Computed values

IrSn (space group Pm-3m); MS-B86bl; density of states within about 0.4 eV of the Fermi level: 0.869 states/eV per atom
Pb₄Rh₂Mn (space group P4/mmm); r2SCAN+rVV10 (remark: not the ground state); net moment: 0.00 μB per atom
RhCdBr₆ (space group R3̄); PBEsol; energy of formation: -0.60 eV per atom
Sn₂Ag₆Ca (space group P4/mmm); HSEsol+SOC; volume: 20.9 Å³ per atom
SnTiSSe₃ (space group Cm), +1% biaxial strain in the (100) plane; rev-vdW-DF2; density of states within about 0.2 eV of the Fermi level: 0.338 states/eV per atom; energy relative to the unstrained cell: 1.653 meV/atom; mean in-plane stress, positive in tension: 0.895 GPa
Mo₄TiGe₃ (space group I4/mmm), on the lattice of TiRu4Ge3; r2SCAN; density of states within about 0.2 eV of the Fermi level: 0.824 states/eV per atom; shear modulus (Hill average): 75.20 GPa; Young's modulus (Hill average): 208.2 GPa; elastic constant C11: 471.6 GPa; elastic constant C12: 140.7 GPa; elastic constant C13: 285.6 GPa
AlB2-type PuB2 (space group P6/mmm), +3% uniaxial strain along [0001]; r2SCAN (remark: not the ground state); volume: 12.0 Å³ per atom [measured: unstrained PuB2 (P6/mmm): volume = 11.57 Å³/atom (diffraction)]
1T-titanium diselenide (space group P3̄m1), +0.75% uniaxial strain along [1-100]; r2SCAN+D3(BJ); density of states within about 0.2 eV of the Fermi level: 0.218 states/eV per atom; mean Fermi velocity: 3.132 10⁵ m/s; energy relative to the unstrained cell: 0.379 meV/atom; uniaxial stress, positive in tension: 0.851 GPa
TiHf₂SiC₄ (space group P3m1), P3m1 order with 30% unlike pairs; LDA (remark: doubtful: it includes the strain energy of another functional's geometry); energy relative to the P3m1 order with 20% unlike pairs: -18.52 meV/atom
SnMg₂SiN₄ (space group I4̄2m), at 1.5 GPa; r2SCAN; volume: 11.9 Å³ per atom
ScHfFeGe2 (space group C2/m); r2SCAN+rVV10; density of states within about 0.2 eV of the Fermi level: 0.619 states/eV per atom
Al₃Pd₂Gd (space group P6/mmm); mBEEF; net moment: 1.21 μB per atom
CdAsP (space group C2), at 2 GPa; SCAN+rVV10; density of states within about 0.2 eV of the Fermi level: 0.288 states/eV per atom
MoW₄Ta₂ (space group R3̄m), -2.4% uniaxial strain along [0001]; PET-OMat-S (machine-learned potential); volume: 16.5 Å³ per atom
sodium thiophosphate (space group Pmn2₁); HSE06; density: 1.824 g/cm³; mean distance to the nearest neighbour: 2.293 Å; lattice constant a: 8.428 Å; lattice constant b: 7.259 Å; lattice constant c: 6.790 Å; mean distance from the S site to its first shell of neighbours: 2.039 Å [measured: Na3PS4 (cubic, I-43m): density = 2.2 g/cm³ (approximate value)]
tungsten (space group Pm3̄n), -1.5% uniaxial strain along [110]; GFN1-xTB (tight binding); energy relative to the unstrained cell: 1.387 meV/atom; uniaxial stress, positive in tension: -1.587 GPa
Cd₂K₂STeSe (space group Cm); LDA; calculated band gap: 1.14 eV
Ba2Fe2O5 (space group P4/mmm); PET-OMat-S (machine-learned potential) (remark: not the ground state); bulk modulus: 111 GPa
thortveitite-type In2Ge2O7 (space group C2/m); TM; volume: 13.1 Å³ per atom [measured: volume = 12.54 Å³/atom (diffraction)]
B₂Al₃P₅ (space group R3m); PET-OMat-S (machine-learned potential); lowest optical phonon at the zone centre (negative if imaginary): 76.70 cm⁻¹
GaAl6NAs6 (space group Cm), -1.2% uniaxial strain along [100]; PBEsol; mean electron mass: 0.11 electron masses
C₃HClTe₃ (space group P2₁/c), at 2 GPa; r2SCAN+D3(BJ); longest distance from H to its first shell of neighbours: 1.082 Å; change in volume: -10.36 %
HgAu₂SiS₃Se (space group Cm); HSE06; volume: 24.9 Å³ per atom
SnPbLi₂S₂Se₂ (space group P2), +1.5% biaxial strain in the (001) plane; r2SCAN; volume: 24.5 Å³ per atom